DFT results

compound  symmetry  case  measured  theory  remark  result
modderite (cobalt monoarsenide)  -  +1.5% (001) biaxial strain  -  PW91  -  density of states within about 0.2 eV of the Fermi level 0.629 states/eV per atom; spin polarisation near the Fermi level 7.46 %; largest spin moment on one atom 0.204 μB
Mg-Ta compound Mg₇Ta  #225  ε_[001] = +1%, uniaxial  -  PBE  doubtful  density of states within about 0.2 eV of the Fermi level 0.399 states/eV per atom
Ge₄SSe₇  #5  -  -  LDA  -  volume 24.8 Å³/atom
Zn2GeTe3  P3m1  -  -  rev-vdW-DF2  -  calculated band gap 0.72 eV
wurtzite gallium monoarsenide  -  -  GaAs (F-43m): volume = 22.59 Å³/atom (diffraction)  PBEsol  -  volume 23.0 Å³/atom
SnGeSSe  #160  -  -  GW (G0W0@PBE)  -  calculated smallest direct gap 0.450 eV
GdN  Fm-3m  at 8 GPa  GdN (Fm-3m): band gap = 0.95 eV (film, 95 nm, optical absorption)  PBEsol  -  calculated band gap 0.00 eV
CoFe  Cmmm  -  CoFe (Pm-3m): ordered moment = 2.9 μB (for Fe)  rSCAN  -  density of states within about 0.2 eV of the Fermi level 0.520 states/eV per atom; mean Fermi velocity 5.530 10⁵ m/s; spin polarisation near the Fermi level -48.93 %; largest spin moment on one atom 2.774 μB
4H-germanium  -  +1.5% (0001) biaxial strain  -  LDA  -  energy relative to the unstrained cell 5.144 meV/atom; mean in-plane stress, positive in tension 2.363 GPa
barium palladium phosphide (BaPd₂P₂)  #139  input structure in space group I4/mmm  -  rev-vdW-DF2  -  bulk modulus 90 GPa
SiGe  #51  shear strain of +3.6% between the [010] and [100] directions  Si0.5Ge0.5 (alloy, amorphous): optical gap = 1.43 eV (film, hydrogenated a-Si,Ge:H, about 50 at.% Ge, magnetron sputtered, Tauc plot)  PW91  doubtful: the gap is so narrow that the bands may be crossed or inverted  calculated band gap 0.13 eV
niobium titanium oxide (NbTi₃O₈)  #12  -0.75% (001) biaxial strain  -  PBE  -  net magnetic moment 0.04 μB/atom
defect chalcopyrite mercury selenogallate  #82  -  -  PBE  -  hole mass (harmonic mean over directions) 0.235 m_e
AsTe  #216  -  -  PBE  -  density of states within about 0.2 eV of the Fermi level 0.749 states/eV per atom; mean Fermi velocity 6.597 10⁵ m/s; energy relative to the rocksalt structure 308.4 meV/atom
GaAlP2  P3m1  -2.4% biaxial strain in the (11-20) plane  -  PBE  -  hole mass (harmonic mean over directions) 0.338 m_e; energy relative to the unstrained cell 13.20 meV/atom; mean in-plane stress, positive in tension -4.198 GPa
Sn  Fm-3m  -  Sn (I41/amd): volume = 27.05 Å³/atom (diffraction)  PBEsol  -  volume 26.4 Å³/atom
tin silicide (SnSi₃)  #115  -  -  GW (G0W0@PBE)  -  calculated band gap 0.71 eV
TiSnTe4  P3m1  -  -  PBE+D3(BJ)  -  density 6.628 g/cm³; mean distance to the nearest neighbour 2.852 Å; lattice constant a 3.923 Å; lattice constant c 12.73 Å; mean distance from the Ti site to its 6 nearest neighbours 2.788 Å
CoNiCu  Imm2  +1.5% biaxial strain in the (100) plane  -  PBE  -  density of states within about 0.2 eV of the Fermi level 1.145 states/eV per atom; mean Fermi velocity 2.413 10⁵ m/s; spin polarisation near the Fermi level -72.82 %; largest spin moment on one atom 1.699 μB
SiS2-type beryllium dichloride  -  ε_[001] = +1.5%, uniaxial  -  r2SCAN+D3(BJ)  -  hole mass (harmonic mean over directions) 2.748 m_e; energy relative to the unstrained cell 0.936 meV/atom; uniaxial stress, positive in tension 1.125 GPa
Ag3Bi2PS6  P-3m1  -  -  PBE+D3(BJ)  doubtful  density of states within about 0.4 eV of the Fermi level 0.094 states/eV per atom
magnesium iron niobium oxide (Mg₂FeNbO₆)  #11  -  -  PBE+U  -  lattice constant a 5.207 Å; lattice constant b 7.625 Å; lattice constant c 5.397 Å; β of the conventional cell 90.30 °
magnesium manganese oxide (Mg₃Mn₂O₆)  #167  -  -  r²SCAN  -  net magnetic moment 0.18 μB/atom
scandium indium gallium nitride (ScInGaN₃)  #156  -2.4% (101̄0) biaxial strain  -  HSE06  -  calculated smallest direct gap 3.161 eV